## SrRh2P2 (space group I4/mmm)
PBEsol results
D(E) averaged from about 0.2 eV below to about 0.2 eV above EF: 0.584 states/eV per atom
shear modulus (VRH average): 43.45 GPa
polycrystalline Young's modulus (Hill): 113.2 GPa
second-order elastic constant C11: 200.1 GPa
second-order elastic constant C12: 83.84 GPa
second-order elastic constant C13: 65.68 GPa

## β-GaN
HSE06@PBE results
calculated bandgap energy: 3.03 eV
experimental value: band gap = 3.3 eV (zincblende, 0 K)

## CsCl-type LuAu
PBEsol results
remark: without LO-TO splitting
highest optical phonon frequency at Γ: 90 cm⁻¹

## C15 ZrZn2, uniaxial ε_[001] = -3%, ε⊥ = 0
r2SCAN results
remark: doubtful: the k-mesh, or the interpolation on it, may be too coarse
electron-phonon coupling constant λ: 0.908

## Ag2InGe (space group P4/mmm)
LDA results
calculated bandgap energy: 0.00 eV

## Tc (space group Fm-3m)
rev-vdW-DF2 results
second-order elastic constant C44: 175.2 GPa
νH: 0.299
longitudinal sound speed in the polycrystalline material: 6.654 km/s
aggregate shear-wave velocity VS: 3.564 km/s
Debye temperature ΘD from the average sound velocity: 487.4 K
experimental value: Tc (A3, P63/mmc): Debye temperature = 411 K; Tc (hcp, P63/mmc): Poisson's ratio = 0.31, longitudinal speed of sound = 6220 m/s (polycrystal, 298 K), transverse speed of sound = 3270 m/s (polycrystal, 298 K)

## cubic InP (space group F-43m), ε_biax = +2% in the (111) plane
r2SCAN results
calculated bandgap energy: 0.73 eV
experimental value: unstrained InP (F-43m): band gap = 1.34 eV (298 K)

## Al2AsSb (space group P-4m2), uniaxial strain ∥ [001]: -2.4%
GW (G0W0 from PBE) results
calculated minimum direct band gap: 1.195 eV

## CaNi2P2 (space group I4/mmm)
r2SCAN results
ρ0λ along c: 10.13 10⁻¹⁶ Ω m²

## Ruddlesden-Popper Ba2SnO4 (space group I4/mmm), uniaxial strain ∥ [001]: +1.6%
PET-OMat-S (machine-learned potential) results
volume: 17.2 A^3/atom
experimental value: unstrained Ba2SnO4 (I4/mmm): volume = 16.17 Å³/atom (diffraction)

## TaNbCN (space group P3m1)
BLYP results
E_form: -0.60 eV atom⁻¹

## delta-TiN
PBEsol results
electron-phonon coupling constant λ: 0.672
electron mean free path at 300 K: 4.339 nm

## ZnTe (space group F-43m), at 1 GPa
GLLB-SC results
electron effective mass: 0.11 mₑ
experimental value: ZnTe (F-43m) at ambient pressure: electron mass = 0.12 m_e (weighted average over directions)

## beta-SiC
PBEsol results
shear modulus (VRH average): 187.2 GPa
polycrystalline Young's modulus (Hill): 438.4 GPa
second-order elastic constant C11: 390.3 GPa
second-order elastic constant C12: 137.8 GPa
second-order elastic constant C44: 243.8 GPa
experimental value: shear modulus = 191 GPa (β), Young's modulus = 414 GPa (polycrystal, chemically vapor deposited, fully dense), C11 = 395 GPa, C12 = 142 GPa (β, single crystal, 298 K), C44 = 256 GPa (zinc blende (3C, beta), quoted earlier experiment)

## rhombohedral Sb (space group R-3m)
LDA results
volume: 29.8 A^3/atom
experimental value: volume = 30.20 Å³/atom (diffraction)

## GaAlP2 (space group P-4m2), ε_biax = -1% in the (001) plane
PBEsol on HSE06 bands + SOC results
remark: doubtful
orientation-averaged electron mobility at 300 K: 251.5 cm2/V·s
mean electron mobility in the plane of strain at 300 K: 189.2 cm2/V·s
mobility of electrons along the normal to the strained plane at T = 300 K: 376.2 cm2/V·s